BaCo2As2 [I4/mmm]
functional: GGA-PBE
density of states within about 0.2 eV of the Fermi level: 0.895 states/eV per atom
spin polarisation near the Fermi level: 19.77 %
largest spin moment on one atom: 0.178 μB

CaSn$_{2}$ZnSe$_{4}$ [No. 99], at p = 2 GPa
functional: HSE
computed band gap: 0.00 eV

6H-ZnSe [P63mc]
functional: PET-OMat-S (machine-learned potential)
volume: 23.6 Å³/atom
measured: ZnSe (F-43m): volume 22.55 Å³/atom (diffraction)

CaMgS$_{2}$ [No. 227]
functional: HSE06@PBE
computed band gap: 3.86 eV

B$_{4}$As$_{3}$Sb [No. 8], (001) in-plane biaxial strain of -1%
functional: HSE06@PBE
computed smallest direct gap: 1.952 eV

ScYAl$_{2}$N$_{4}$ [No. 6]
functional: GGA-PBE
mean electron effective mass: 0.28 m_e

GeSi2N4 [Cc], -3% biaxial strain in the (001) plane
functional: MACE-MPA-0 (machine-learned potential)
volume: 9.9 Å³/atom

Co$_{3}$PtSi$_{4}$ [No. 146]
functional: SCAN
density of states within about 0.2 eV of the Fermi level: 0.425 states/eV per atom